orthorhombic La₂Au₄Zn₂AlGa (space group C222), strained +5.4% in shear between [100] and [010]; r2SCAN meta-GGA (remark: doubtful: the k-mesh, or the interpolation on it, may be too coarse); density of states within about 0.2 eV of the Fermi energy 0.608 states/eV per atom
monoclinic Ti₂Ta₂Cr₂C₃ (space group C2/m); r2SCAN meta-GGA; density of states within about 0.2 eV of the Fermi energy 0.380 states/eV per atom
cubic TaCo₂ (space group Fd-3m), external pressure of 6 GPa; rev-vdW-DF2; density of states within about 0.2 eV of the Fermi energy 1.483 states/eV per atom; near-E_F spin polarization -4.44 %; maximum site-projected spin moment 0.105 μB
hexagonal LaCo (space group P6₃/mmc), +1% biaxial strain parallel to (0001), zero out-of-plane strain; r2SCAN meta-GGA; density of states within about 0.2 eV of the Fermi energy 0.604 states/eV per atom; average Fermi velocity 4.307 10⁵ m/s; near-E_F spin polarization 17.13 %; maximum site-projected spin moment 1.242 μB
tetragonal Np (neptunium) (space group P4/nmm); revTPSS; density of states within about 0.2 eV of the Fermi energy 2.053 states/eV per atom
tetragonal Nb₈Pb (space group I4/mmm); HSE06 hybrid DFT; density of states within about 0.2 eV of the Fermi energy 0.855 states/eV per atom
Zr3Au (space group P4/mmm); MN12-SX; density of states within about 0.2 eV of the Fermi energy 0.549 states/eV per atom; average Fermi velocity 3.749 10⁵ m/s
cubic RhSi₂ (space group Fm-3m); r2SCAN meta-GGA; density of states within about 0.2 eV of the Fermi energy 0.327 states/eV per atom; average Fermi velocity 8.764 10⁵ m/s; Voigt–Reuss–Hill shear modulus 18.12 GPa; VRH-averaged elastic modulus E 52.53 GPa; elastic constant C11 184.4 GPa; elastic constant C12 167.5 GPa
cubic DyAgCu₄ (space group F-43m), under biaxial strain of -2% in the (111) plane; r2SCAN meta-GGA (remark: doubtful); density of states within about 0.2 eV of the Fermi energy 1.317 states/eV per atom
Sc3AsSeS (space group Imm2), -1.5% biaxial strain in the (001) plane; DFT (PBEsol); density of states within about 0.2 eV of the Fermi energy 0.429 states/eV per atom; strain energy per atom 5.067 meV per atom; average in-plane stress (tensile positive) -2.990 GPa
trigonal LiHf₂Cl₆ (space group P-31m), external pressure of 0.5 GPa; DFT (PBEsol); density of states within about 0.2 eV of the Fermi energy 0.754 states/eV per atom
trigonal Co₂Cu₃In₅ (space group P3m1); MS-B86bl; density of states within about 0.2 eV of the Fermi energy 0.523 states/eV per atom; near-E_F spin polarization -31.95 %; maximum site-projected spin moment 1.556 μB
monoclinic Ca₃RuO₆ (space group C2/m); DFT (PBEsol); density of states within about 0.2 eV of the Fermi energy 0.421 states/eV per atom; near-E_F spin polarization 90.47 %; maximum site-projected spin moment 1.283 μB
cubic MgErCu₂ (space group Fm-3m); WC (remark: not the ground state); density of states within about 0.2 eV of the Fermi energy 4.628 states/eV per atom; average Fermi velocity 0.799 10⁵ m/s; near-E_F spin polarization -84.91 %; maximum site-projected spin moment 2.493 μB
rhombohedral PdAuSn₆ (space group R-3); HISS; density of states within about 0.2 eV of the Fermi energy 0.297 states/eV per atom
tetragonal WRu₃CoSi₅ (space group P4mm), under biaxial strain of +2.4% in the (001) plane; HSE06 hybrid DFT; density of states within about 0.2 eV of the Fermi energy 0.395 states/eV per atom; strain energy per atom 21.95 meV per atom; average in-plane stress (tensile positive) 11.12 GPa
cubic Pt₇Ni (space group Fm-3m), uniaxial strain ∥ [111]: -2%; mBEEF; density of states within about 0.2 eV of the Fermi energy 1.468 states/eV per atom; near-E_F spin polarization -27.54 %; maximum site-projected spin moment 1.151 μB
hexagonal BaNbB₄ (space group P6/mmm), keeping the CaNbB₄ lattice; DFT-LDA; density of states within about 0.2 eV of the Fermi energy 0.334 states/eV per atom
rhombohedral Au₂AgSn₄ (space group R-3m), external pressure of 1.5 GPa; DFT (PBEsol); density of states within about 0.2 eV of the Fermi energy 0.390 states/eV per atom
orthorhombic YPtAlGe (space group Cmcm); r2SCAN meta-GGA; density of states within about 0.2 eV of the Fermi energy 0.519 states/eV per atom
rhombohedral VSeS (space group R-3m), keeping the TaSeS lattice; r2SCAN+D3(BJ); density of states within about 0.2 eV of the Fermi energy 0.455 states/eV per atom; near-E_F spin polarization 91.23 %; maximum site-projected spin moment 1.303 μB
MnFe2Pb3 (space group Cmmm); BEEF-vdW; density of states within about 0.2 eV of the Fermi energy 0.767 states/eV per atom; near-E_F spin polarization -28.31 %; maximum site-projected spin moment 3.316 μB
Ca2AuCu4As3 (space group P-4m2), +2.4% biaxial strain in the (001) plane, other dimensions held; r2SCAN meta-GGA; density of states within about 0.2 eV of the Fermi energy 0.307 states/eV per atom; average in-plane stress (tensile positive) 3.742 GPa
CaRuC (space group P4/nmm), at 1.5 GPa; HSE06 hybrid DFT; density of states within about 0.2 eV of the Fermi energy 0.207 states/eV per atom
IrPt5 (space group C2/m); HSE12; density of states within about 0.2 eV of the Fermi energy 0.819 states/eV per atom
orthorhombic Pt₃Au₃NiSn (space group Amm2), keeping the Pd₃Pt₃NiSn lattice; DFT (PBEsol); density of states within about 0.2 eV of the Fermi energy 0.556 states/eV per atom; near-E_F spin polarization -17.95 %; maximum site-projected spin moment 0.229 μB
tetragonal NbSe₂ (niobium diselenide) (space group P4₂/mnm); rSCAN; density of states within about 0.2 eV of the Fermi energy 0.549 states/eV per atom
orthorhombic Ti₃Ta₂NbGe₄ (space group Amm2); SOGGA; density of states within about 0.2 eV of the Fermi energy 0.358 states/eV per atom
tetragonal HfTiNbSn (space group P4mm), under biaxial strain of +0.8% in the (001) plane; r2SCAN+SOC; density of states within about 0.2 eV of the Fermi energy 0.662 states/eV per atom; average Fermi velocity 3.789 10⁵ m/s; strain energy per atom 1.546 meV per atom; average in-plane stress (tensile positive) 1.560 GPa
MnGa4 (space group Im-3m), +2% biaxial strain in the (110) plane; MVS (remark: not the ground state); density of states within about 0.2 eV of the Fermi energy 0.382 states/eV per atom; near-E_F spin polarization 74.16 %; maximum site-projected spin moment 1.255 μB [lab value: MnGa4 (Im-3m): ordered moment 0.8 μB (for Mn, at 1.5 K, by neutron powder diffraction, on a polycrystal)]
Rh3Co2 (space group R-3m); DFT (PBEsol); density of states within about 0.2 eV of the Fermi energy 1.296 states/eV per atom; near-E_F spin polarization -12.51 %; maximum site-projected spin moment 1.818 μB
monoclinic RaN₂ (space group C2/c), under biaxial strain of +1.5% in the (010) plane; r2SCAN meta-GGA; density of states within about 0.2 eV of the Fermi energy 0.592 states/eV per atom; strain energy per atom 1.952 meV per atom; average in-plane stress (tensile positive) 1.194 GPa